Simulation summary

compound  space group  case  method  result  experimental value
In3Ni2  P-3m1  pressurized to 4 GPa  GGA-PBEsol  lattice constant a 4.300 Å; lattice constant c 5.235 Å; density 9.146 g/cm³; mean distance to the nearest neighbour 2.594 Å; shortest distance from Ni to its first shell of neighbours 2.592 Å; longest distance from Ni to its first shell of neighbours 2.893 Å  In3Ni2 (P-3m1) at ambient pressure: a = 4.39 Å (experimental value quoted from a crystallographic compilation)
Ti2ZrHfSe8  P3m1  biaxial ε∥ = +1%, (0001) plane  rev-vdW-DF2  density of states within about 0.4 eV of the Fermi level 0.322 states/eV per atom; energy relative to the unstrained cell 1.613 meV/atom; mean in-plane stress, positive in tension 1.193 GPa  -